Computed values

When Mg2Ti3AlS8 (R-3m) is calculated with HISS, the largest atomic spin magnetic moment is 0.884 μB.
We ran PET-OMAD-S (machine-learned potential) on BaAg4Sb2 (P42/mnm) and found that its lowest zone-center optical phonon frequency (negative if imaginary) is 35.13 cm^-1.
When the (100) Mn3Co4Ga surface (I4/mmm) (4.0-Å-thick slab) is calculated with HSE, the density of electronic states g(E) within roughly 0.2 eV on either side of the Fermi level is 0.260 states/eV per atom, the spin polarization near the Fermi level is 22.31 % and the largest atomic spin magnetic moment is 4.229 μB.
When Ta substituting for Ca in SrCa2Zn9 (C2/m) (1 in 6) is calculated with r²SCAN+D3(BJ)-ATM, the density of electronic states g(E) within roughly 0.4 eV on either side of the Fermi level is 0.434 states/eV per atom.
We ran r²SCAN+D3(BJ)-ATM on La4Sn2O (I4/mmm) and found that its computed band gap Eg is 0.00 eV.
We ran HSE on the (11-20) surface of MgZn3Te4 (P3m1) (10.8 Å film) and found that its computed minimum direct band gap is 2.860 eV. As measured, bulk MgZn3Te4 (alloy, F-43m) has a band gap of 2.4 eV (UV-vis-NIR transmittance).
When a neutral Ti monovacancy (V_{Ti}) in Cr2TiHf2N5 (R-3m) (40-atom supercell) is calculated with r²SCAN+rVV10, the density of electronic states g(E) within roughly 0.4 eV on either side of the Fermi level is 0.244 states/eV per atom, the spin polarization near the Fermi level is -11.56 % and the largest atomic spin magnetic moment is 2.482 μB.
When a Zn-for-Hg substitution (Zn_{Hg}) in stannite-type Cu2HgSnTe4 (substituted fraction x = 1/4) is calculated with HSE, the computed largest gap near EF is 0.351 eV and the computed HOMO-LUMO energy gap ΔEHL is 0.351 eV.
When the (110) Sr2Ir surface (Fm-3m) (12.6-Å-thick slab) is calculated with r²SCAN+D3(BJ)-ATM, the surface energy per unit area is 0.81 J m-2.
We ran r²SCAN on the (110) surface of ScPd2Pb (Fm-3m) (9.3 Å film) and found that its WF is 4.00 eV.
We ran r²SCAN on Na2Fe2OSe2 (I4/mmm) and found that its volume is 17.4 Å³/atom.
We ran LDA on the (100) SrRhGe3 surface (I4mm) (6.6-Å-thick slab) (remark: doubtful: it includes the strain energy of another functional's geometry) and found that its surface energy per unit area is 1.08 J m-2.
When a neutral Ga antisite on the Se site (Ga_{Se}) in In4GaTe3Se2 (C2/m) (30-atom simulation cell, with respect to the elemental phases) is calculated with PET-OMat-S (machine-learned potential), the E_f is 0.90 eV.
When a C-for-As substitution (C_{As}) (7-fold site) in Zr2TiPd2Ni2As4 (P1) (substituted fraction x = 1/12) is calculated with SG4, the computed HOMO-LUMO energy gap ΔEHL is 0.000 eV.
When TiNb4C4 (I4/m) is calculated with HSE (remark: doubtful: it includes the strain energy of another functional's geometry), the formation enthalpy is -0.80 eV/atom.
When the (10-11) hexagonal Gd2O2S surface (P-3m1) (8.9-Å-thick slab) is calculated with GGA-PBEsol, the total magnetic moment per atom is 2.80 μ_B/atom.
We ran GGA-PBEsol on Fe2MoMn (Immm) and found that its bulk modulus is 253 GPa.
When a Cd-for-La substitution (Cd_{La}) in A-La2O3 (substituted fraction x = 1/18) is calculated with MACE-MPA-0 (machine-learned potential), the ΔE_sub is 6.15 eV.
When a Pb-for-Ta substitution (Pb_{Ta}) in L12 TaRh3 (Pm-3m) (substituted fraction x = 1/8) is calculated with r²SCAN, the ΔE_sub is 2.48 eV.
When a two-dimensional structure of In2Ga2SSe3 (Pm) (number of layers: 1) is calculated with mTASK (remark: doubtful), the electron affinity (EA) is 3.37 eV.
When Cd4GaP7 (P1) (close pair) is calculated with GGA-PBEsol (remark: doubtful), the pair binding energy (negative = bound) is -0.135 eV.
When a neutral Ga monovacancy (V_{Ga}) (site 2 of 3) in In2Ga5As2Sb5 (Imm2) (28-atom supercell) is calculated with r²SCAN, the mean outward relaxation of the nearest neighbours around the defect is -0.205 angstrom and the maximum change in position of a host atom is 0.268 angstrom.
When a two-dimensional structure of HfSn2S3Se3 (R3) (3L) is calculated with optPBE-vdW, the computed minimum direct band gap is 0.642 eV.
We ran r²SCAN on NiAs-type SnCu (P63/mmc) and found that its length of lattice vector a is 4.138 angstrom and its c-axis length is 5.013 angstrom. As measured, it has a = 4.198, c = 5.096 Å (NiAs type, 298 K).